Formula	Symmetry	Case	Theory	Result	experimental value
L21 GaTiFe₂	-	-	PBE	magnetic moment 0.22 μB per atom	-
tetragonal Fe₂SrAs₂	I4/mmm	-	r2SCAN	volume 20.0 Å³ per atom	volume = 19.04 Å³/atom (diffraction)
MgGe2N2	P-3m1	-	r2SCAN+rVV10	formation energy -0.27 eV per atom	-
CrVO2	P2/c	-	r2SCAN+U	formation energy -1.91 eV per atom	-
FeO	C2/c	-	r2SCAN+U	largest atomic moment 3.40 μB; magnetisation 0.00 T; lead of parallel spins over the best other order -53 meV per magnetic atom	FeO (Fm-3m): ordered moment = 4.03 μB (for Fe, for the composition Fe₀.₉₉O, at 8 K, by neutron diffraction, on a powder)
tetragonal HfBa₂S₄	I4/mmm	-	HSE06	calculated band gap 1.66 eV	-
half-Heusler VRuSb	F-43m	-	HSE06	calculated least direct gap 1.79 eV	-
orthorhombic CeBC₃	Pbam	-	PBE	density 5.79 g/cm³; energy above competing phases 47 meV/atom; cohesive energy 7.07 eV/atom; states at Fermi level 0.86 per eV per atom	-
Na2Ca3Ta2O9	R32	-	PBE	volume 14.4 Å³ per atom	volume = 13.77 Å³/atom (293 K, diffraction)
Cs3Sc3Mo2S10	C2/m	-	r2SCAN+rVV10	formation energy -1.56 eV per atom	-
Tl3PbF5	I4	-	HSE06	calculated band gap 2.36 eV	-
NaCl	-	-	HSE06	calculated least direct gap 6.45 eV; density 2.15 g/cm³; energy above competing phases -482 meV/atom	band gap = 8.75 eV (rock salt, mostly low-temperature values), density = 2.16 g/cm³ (halite, 298 K)
monoclinic Si₂O₆C	C2	-	r2SCAN0	magnetic moment 0.00 μB per atom	-
tetragonal Ti₃N₄	I4/mmm	-	r2SCAN	calculated band gap 0.00 eV	Ti3N4 (phase not stated): optical gap = 0.93 eV
hexagonal NaNpO₅B	P6₃/mmc	-	r2SCAN	magnetic moment 0.00 μB per atom	-
Cs2NiAs2	Cmcm	-	a learned potential	height above the crystal of the lowest other structure that a search finds, as a learned potential alone relaxes both 48 meV per atom	-
LiMn2CrO4	Imma	-	r2SCAN+U	formation energy -2.11 eV per atom	-
orthorhombic AlGd₃O₆	Cmc2₁	-	r2SCAN	calculated least direct gap 4.64 eV	-
monoclinic CaBr₂	P2₁/c	-	r2SCAN+rVV10	formation energy -2.29 eV per atom	CaBr2 (Pnnm): formation enthalpy = -161.3 kcal/mol, or -2.332 eV/atom
Hf3RhPt3	R-3	-	r2SCAN	magnetic moment 0.00 μB per atom	-
trigonal U₃CaN₆	P-3m1	-	r2SCAN	formation energy -1.57 eV per atom	-
tetragonal TlMnAs	I4/mmm	-	r2SCAN	formation energy -0.29 eV per atom	-
hexagonal CoBaO₃	-	-	HSE06	band gap by HSE06 2.70 eV	-
orthorhombic ZrBiCsS₄	Pmc2₁	-	r2SCAN+rVV10	calculated band gap 1.63 eV	-
tetragonal Rh₂RbAs₂	I4/mmm	-	r2SCAN+rVV10	magnetic moment 0.00 μB per atom	-
BiTaO4	C2/c	-	HSE06	calculated band gap 4.13 eV	BiTaO4 (P-1): band gap = 3.06 eV (powder, UV-vis diffuse reflectance)
tetragonal MnNaCl₃	I-4	-	r2SCAN+U	formation energy -1.66 eV per atom	MnNaCl3 (R-3): formation enthalpy = -214.5 kcal/mol (298 K, solution calorimetry)
monoclinic OsScPbSrO₆	Cm	-	r2SCAN	formation energy -2.34 eV per atom	-
triclinic AlLiSi₂O₆	P1	-	r2SCAN+D4	magnetic moment 0.00 μB per atom	-
tetragonal CoLaSi	I4₁md	-	PBE	density 6.19 g/cm³; energy above competing phases 120 meV/atom; cohesive energy 5.17 eV/atom; states at Fermi level 0.77 per eV per atom	-
KAlICl3	P21/c	-	r2SCAN	volume 33.9 Å³ per atom	-
Sc2ZnGa	Fm-3m	pair: Ga Zn	PET-MAD, in a cluster expansion on structures that the potential relaxed and DFT didn't	disordering temperature by a learned potential's cluster expansion 200 K; temperature of full disorder by a learned potential's cluster expansion 220 K; share of antisites at 1000 K by a learned potential's cluster expansion 50 %; ordering energy by a learned potential's cluster expansion 10 meV per atom	-